Calculated properties

Formula; Space group; Case; Functional; Remark; Highest Γ-point phonon frequency [cm⁻¹]; measured
Ba3NiO4; No. 167; +2.4% uniaxial strain along [11-20]; r²SCAN; without LO-TO splitting; 602; -
Se2Te3Zn5; No. 119; -; PET-OMAD-S (machine-learned potential); without LO-TO splitting; 215; -
AsAuCs2; No. 63; -; PET-OMAD-S+D3(BJ) (machine-learned potential); "doubtful: it relaxed to a cell whose proportions differ from the given one's by over 8%; without LO-TO splitting"; 219; -
BaSrZnSb2; Cmc21; -; GGA-PBEsol; without LO-TO splitting; 159; -
AuZn4Zr; No. 191; -; PET-OMAD-S (machine-learned potential); without LO-TO splitting; 228; -
CrB-type BNi; -; +4.5% shear strain between [010] and [100]; HSE; without LO-TO splitting; 796; -
FeAgO4; I-4; -; MACE-MPA-0 (machine-learned potential); without LO-TO splitting; 694; -
CdGeO6Zn3; No. 160; -; GGA-PBEsol; without LO-TO splitting; 581; -
1T-Se2Ta; No. 164; +1% uniaxial strain along [1-100]; rev-vdW-DF2; without LO-TO splitting; 258; -
AlMoNiW; No. 216; on the lattice of TaMoNiAl; HSE; without LO-TO splitting; 300; -
AlB2-type CaSi2; -; at 10 GPa; BLYP; without LO-TO splitting; 446; CaSi2 (layered Zintl phase, R-3m) at ambient pressure: highest zone-centre phonon = 415 cm⁻¹ (powder, Raman spectroscopy)
NbNiV2; No. 123; -; r²SCAN; without LO-TO splitting; 255; -